DFT results

With QSGW with the vertex, we obtain for Ga7AlSb8 (F-43m) a quasiparticle band gap from QSGW including vertex corrections of 1.06 eV.
With r2SCAN, we obtain for cubic ZnNi$_6$La$_{12}$ (Im$\bar{3}$) a mean atomic volume of 27.6 A^3/atom.
With fully quasi-harmonic phonons in HSE06+D3 (with r2SCAN's k-mesh correction), we obtain for tetragonal Nb$_3$S$_2$ (I4/mmm) a directionally averaged coefficient of linear thermal expansion at 300 K from HSE06 within the full quasiharmonic approximation of 9.1 ppm/K.
Calculations on trigonal Sr$_3$Ga$_3$Ge$_2$TaO$_{14}$ (P321) with r2SCAN yield a mean atomic volume of 13.6 A^3/atom.
With r2SCAN, we obtain for orthorhombic InY$_2$Se (Cmcm) a G of 38 GPa and a tensile modulus of 97 GPa.
Calculations on orthorhombic Ni$_2$CoTa (Pmmn) with r2SCAN yield a theoretical density of 12.33 g cm⁻³, an E$_{hull}$ (compound itself excluded from the hull) of 3 meV per atom, an E$_{coh}$ of 5.73 eV per atom and a density of states at the Fermi energy of 0.39 per eV per atom.
With HSE06, of the electrons alone, at long wavelengths, we obtain for trigonal V$_2$Tl$_4$O$_7$ (P$\bar{3}$m1) a birefringence δ of 0.148 and a refractive index n of 2.129.
With r2SCAN, we obtain for cubic Co$_4$MnNb (F$\bar{4}$3m) a calculated band gap E$_g$ of 0.00 eV.
With PBEsol, with the gap widened to HSE06's, we obtain for rock-salt BaO (Fm$\bar{3}$m) an ε$_∞$ (scissor-corrected to the HSE06 gap) of 3.7 and a static relative permittivity ε$_r$ with the bandgap opened to match HSE06 of 158.7.
Calculations on orthorhombic Ta$_2$YN$_4$ (Cmcm) with r2SCAN yield a mean atomic volume of 11.7 A^3/atom.
Calculations on orthorhombic Sn$_7$Ti$_3$O$_{20}$ (Cmmm) with r2SCANh (remark: without LO-TO splitting) yield a highest-frequency Γ mode without LO–TO splitting of 792 1/cm.
With HSE06, we obtain for cubic Ni$_3$Hf$_3$Sb$_4$ (I$\bar{4}$3d) a lattice contribution to the a-axis thermal conductivity at 300 K (HSE06 + BTE) of 3.13 W/m-K, a b-axis lattice thermal conductivity at 300 K (HSE06, phonon BTE) of 3.13 W/m-K, a HSE06 lattice thermal conductivity κ$_{lat}$ in the c direction at 300 K from the phonon Boltzmann equation of 3.13 W/m-K, a phonon mean free path at 50% cumulative lattice thermal conductivity at 300 K (BTE, HSE06) of 43.0 nm, a directionally averaged lattice thermal conductivity κ$_L$ of the isotopically pure crystal at 300 K from the HSE06 phonon BTE of 3.32 W/m-K and a fractional four-phonon scattering rate Γ$_4$/Γ$_{tot}$ of heat-carrying phonons at 300 K from the HSE06 Boltzmann transport equation (BTE) of 3.3 %. In experiments on it, the thermal conductivity is 2.7 W/(m K) (polycrystal, 295 K, measured total thermal conductivity).
With HSE06, we obtain for cubic GeSe$_2$ (Fd$\bar{3}$m) a calculated band gap E$_g$ of 0.07 eV. Experimentally, GeSe2 (amorphous) has an optical gap of 2.18 eV (298 K, Tauc gap).
With r2SCAN, we obtain for RaB6 (Pm-3m) a mean atomic volume of 11.5 A^3/atom.
With r2SCAN, we obtain for tetragonal AgLaOS (P4/nmm) a theoretical density of 6.50 g cm⁻³, an E$_{hull}$ (compound itself excluded from the hull) of -16 meV per atom and an E$_{coh}$ of 5.37 eV per atom. Experiment gives it a density of 6.3 g/cm³ (directly measured, not from X-ray cell, measured density).
Calculations on the (11$\bar{2}$2) surface plane of hexagonal Ir$_3$Ni$_2$Tb (P6/mmm) (spin-unpolarized) with r2SCAN yield an E$_{surf}$ of 2.42 J/m^2.
With r2SCAN+rVV10, we obtain for trigonal Zn$_5$TeSe$_4$ (P3m1) a G of 28 GPa and a tensile modulus of 73 GPa.
Calculations on Chevrel-phase Mo$_6$YS$_8$ with r2SCAN yield a G of 47 GPa and a tensile modulus of 120 GPa.
Calculations on tetragonal Ta$_2$MgO$_6$ (P4$_2$/mnm) with r2SCAN yield a r2SCAN BTE mean free path Λ$_{50}$ at 50% thermal conductivity accumulation at 300 K of 24.3 nm, a lattice contribution to the thermal conductivity at 300 K (directional average, single isotope per element, r2SCAN + BTE) of 6.80 W/m-K and a relative weight of four-phonon processes in the scattering of heat-conducting phonons at 300 K (r2SCAN Boltzmann transport) of 12.8 %.
Calculations on orthorhombic ZnGeN$_2$ (Pna2$_1$) with HSE06 yield a calculated lowest direct bandgap of 3.30 eV and a calculated E$_g$ (with SOC) of 3.30 eV. When it is measured, the band gap is 3.2 eV (powder, diffuse reflectance at room temperature).
Calculations on trigonal ScY$_2$N$_3$ (P$\bar{3}$m1) with HSE06 yield a calculated lowest direct bandgap of 1.64 eV.
With PBEsol, we obtain for rhombohedral CuNi$_4$Co$_2$ (R$\bar{3}$m) a theoretical density of 9.40 g cm⁻³, an E$_{hull}$ (compound itself excluded from the hull) of 21 meV per atom and a density of states at the Fermi energy of 1.11 per eV per atom.
With rev-vdW-DF2, we obtain for trigonal Al$_2$ScCON (P3m1) a theoretical density of 3.37 g cm⁻³ and an E$_{hull}$ (compound itself excluded from the hull) of 182 meV per atom.
Calculations on the (1 0 0) surface plane of monoclinic GePN$_3$ (P2$_1$) with r2SCAN yield an ionisation energy of 7.59 eV.